Calculated properties

According to r²SCAN, rhombohedral Sc2HfN2 (R-3m) (no spin) has an atomic volume of 14 Å³ per atom.
At the r²SCAN+rVV10 level, Ca3WO6 (P21/c) shows an atomic volume of 13 Å³ per atom. Measurements on it find a volume of 12.91 Å³/atom (diffraction).
According to r²SCAN, tetragonal Pt9Zn2Sb (P4/mmm) has an atomic volume of 15 Å³ per atom.
At the r²SCANh level, Zn4Ti5SnO16 (Cm) shows an atomic volume of 11 Å³ per atom.